Q: What does DFT (PBE) give for ScAlTa2O8 (Imm2)?
A: The mean electron effective mass is 0.90 m_e.

Task: estimate the PET-MAD-S 1.6 (machine-learned potential) result for Hf2Nb3N5 (R-3m) (at 20 GPa).
Answer: volume 10.4 Å³/atom

Q: What does PET-MAD-S 1.6 (machine-learned potential) give for Ni$_{3}$Te$_{2}$ (No. 11) (-0.5% biaxial strain parallel to (001))?
A: The volume is 17.1 Å³/atom.
Measurements on unstrained Ni3Te2 (P21/m) find a volume of 17.41 Å³/atom (diffraction).

Q: What does PET-OMat-S (machine-learned potential) give for BiSb (No. 123) (initial structure: Pm)?
A: The volume is 33.0 Å³/atom.

Task: estimate the DFT (PBEsol) result for In2GaAlP4 (P1) (Cm order with 54% unlike pairs).
Answer: energy relative to the Cm order with 46% unlike pairs -11.01 meV/atom

Q: What does MACE-MPA-0 (machine-learned potential) give for Sc$_{2}$InAlO$_{6}$ (No. 146)?
A: The elastic constant C44 is 83.70 GPa, the Poisson's ratio (Hill average) is 0.292, the longitudinal speed of sound in a polycrystal is 7.710 km/s, the transverse speed of sound in a polycrystal is 4.177 km/s and the elastic Debye temperature is 617.2 K.

Q: What does DFT-LDA give for K$_{4}$TiSe$_{4}$ (No. 215)?
A: The formation energy is -1.21 eV/atom.

Task: estimate the Tersoff (force field) result for SiGe$_{7}$ (No. 25) (-1% biaxial strain parallel to (100)).
Answer: energy relative to the unstrained cell 2.589 meV/atom and mean in-plane stress, positive in tension -1.892 GPa

Task: estimate the HSE06@PBE result for K3LaCl6 (Fm-3m).
Answer: theoretical smallest direct gap 5.767 eV

Q: What does r2SCAN meta-GGA give for Ga6AlN7 (C2/m)?
A: The theoretical band gap is 1.55 eV.

Q: What does PET-OMat-S (machine-learned potential) give for WAl4 (Cm) (+1% biaxial strain in the (010) plane)?
A: The energy relative to the unstrained cell is 2.486 meV/atom and the mean in-plane stress, positive in tension is 2.424 GPa.

Q: What does DFT (PBE) give for Cr$_{3}$Ge (No. 65)?
A: The formation energy is 0.27 eV/atom.

Q: What does HSE06 hybrid DFT give for a free-standing 2D crystal of SnPtSe$_{4}$?
A: The theoretical smallest direct gap is 1.933 eV.

Q: What does optB86b-vdW give for L21 TaFe$_{2}$Al?
A: The formation energy is -0.50 eV/atom.

Q: What does SevenNet-0 (machine-learned potential) give for hexagonal CdTe (-2% biaxial strain parallel to (0001))?
A: The energy relative to the unstrained cell is 5.103 meV/atom and the mean in-plane stress, positive in tension is -1.111 GPa.

Task: estimate the r²SCAN+rVV10 result for AgAu3O2 (R-3m).
Answer: lowest optical phonon at the zone centre (negative if imaginary) 52.32 cm⁻¹

Task: estimate the DFT (PBE) result for fcc Co.
Answer: bulk modulus 223 GPa
In the lab, it shows a bulk modulus of 187 GPa (fcc).

Q: What does DFT (PBEsol) give for GeSiCSn (No. 8) (+1.5% biaxial strain parallel to (001))?
A: The density of states within about 0.2 eV of the Fermi level is 0.298 states/eV per atom.

Q: What does PET-OMat-S (machine-learned potential) give for ZrSiO$_{4}$ (No. 44) (+2.4% shear, axes [100] and [001])?
A: The energy relative to the unstrained cell is 0.694 meV/atom and the shear stress is 0.399 GPa.

Q: What does r2SCAN meta-GGA give for Cs$_{3}$Bi (No. 194)?
A: The lattice constant a is 8.840 Å, the lattice constant c is 6.497 Å, the density is 4.590 g/cm³ and the mean distance to the nearest neighbour is 3.960 Å.
When Cs3Bi (cubic, Fd-3m) is measured, the density is 5.01 g/cm³ (calculated from crystal structure).

Q: What does r2SCAN meta-GGA give for InAl$_{5}$N$_{5}$Sb (No. 156)?
A: The theoretical band gap is 0.00 eV.

Q: What does DFT (PBE) give for LaTaO$_{4}$ (No. 36) (-1.2% biaxial strain parallel to (001))?
A: The theoretical band gap is 3.53 eV.

Task: estimate the PET-OMat-S (machine-learned potential) result for SnGe$_{3}$S$_{4}$ (No. 12) (-3% biaxial strain parallel to (001)).
Answer: energy relative to the unstrained cell 13.61 meV/atom and mean in-plane stress, positive in tension -3.423 GPa

Task: estimate the LAK result for NbTa3Si4 (Pmmm).
Answer: density of states within about 0.2 eV of the Fermi level 0.344 states/eV per atom